| Crystal | Space group | Method | Theoretical energy gap [eV] | observed |
|---|---|---|---|---|
| Hf8Zr3 | R-3m | DFT-r2SCAN | 0.00 | - |
| tin(II) phosphate | C2/c | DFT-r2SCAN | 2.74 | - |
| C5H10N2O2 | P21/c | r²SCAN+rVV10 | 4.57 | - |
| La3Pt4 | R-3 | DFT-r2SCAN | 0.00 | band gap 0 eV (a metal, no gap) |